First-principles data

monoclinic ordered WSe0.75Te1.25 (space group Pm), ε_biax = +1.5% in the (001) plane / PBE+D3(BJ) / mean density of states in a window of roughly ±0.4 eV centred on EF 0.282 states/eV per atom / strain energy per atom 5.974 meV atom⁻¹ / half-trace of the in-plane stress tensor (compression negative) 2.831 GPa
YSc2N3 (space group P-3m1), +1% uniaxial strain along [0001] / DFT (PBEsol) / strain energy per atom 1.370 meV atom⁻¹ / σ (uniaxial, tension positive) 3.661 GPa
WZ AlAs, ε_biax = +3% in the (0001) plane, all other strains zero / DFT (PBEsol) / average distance from each atom to its closest neighbor 2.495 Å / minimum distance from Al to its nearest neighbors 2.495 Å / first-shell Al bond distance (max.) 2.514 Å
CaF2-type CoSi2 / DFT (PBE) / cell volume per atom 13 Å³/atom [expt.: volume 12.87 Å³/atom (diffraction)]
rhombohedral Cu3NbSe3S (space group R3m), ε_biax = +2% in the (11-20) plane, all other strains zero / DFT (r2SCAN) (remark: doubtful) / average electron effective mass 1.11 m_0
tetragonal V2Se8I (space group I422), -0.75% [110] uniaxial strain / DFT (PBEsol) (remark: doubtful: the gap is so narrow that the bands may be crossed or inverted) / calculated Eg 0.1 eV
corundum-type In2O3, shear strain of +4.5% between the [1-100] and [0001] directions / DFT (LDA) / average electron effective mass 0.15 m_0 [expt.: unstrained In2O3 (Ia-3): electron mass 0.3 m_e (crystalline)]
orthorhombic NbMoCo2Si2 (space group Pmn21) / DFT (PBE) / formation energy -0.6 eV per atom
cubic ordered Cd0.25Zn0.75O (space group P-43m) / MACE-MPA-0 (machine-learned potential) / G_Hill 32.87 GPa / isotropic Young's modulus in the Voigt–Reuss–Hill (VRH) scheme 90.09 GPa / single-crystal elastic constant C11 138.4 GPa / single-crystal elastic constant C12 104.6 GPa / single-crystal elastic constant C44 51.20 GPa / νH 0.370
monoclinic ScGa2BP4 (space group Pm), at 4 GPa / PBE0 / calculated Eg 2.1 eV
BCT-ZnO / rigid-ion Morse (force field) / cell volume per atom 12 Å³/atom [expt.: ZnO (P63mc): volume 11.90 Å³/atom (298 K, diffraction)]
Li6HgO4 (space group P42/nmc) / hybrid DFT (HSE06) / calculated direct gap Eg,dir 3.286 eV
monoclinic In2GaN3 (space group Cm) / MACE-MPA-0 (machine-learned potential) / formation energy -0.1 eV per atom
cubic La3YAl4O12 (space group Im-3m), at 6 GPa / DFT (PBEsol) / lowest optical phonon frequency at Γ (imaginary shown as negative) -133.9 cm⁻¹
trigonal PtCuAl3 (space group P3m1), ε_biax = +2% in the (0001) plane / DFT (r2SCAN) / lowest optical phonon frequency at Γ (imaginary shown as negative) 103.7 cm⁻¹
trigonal ScLuO3 (space group P3m1), -1% [1-100] uniaxial strain / PET-OMat-S (machine-learned potential) / strain energy per atom -0.182 meV atom⁻¹ / σ (uniaxial, tension positive) 0.419 GPa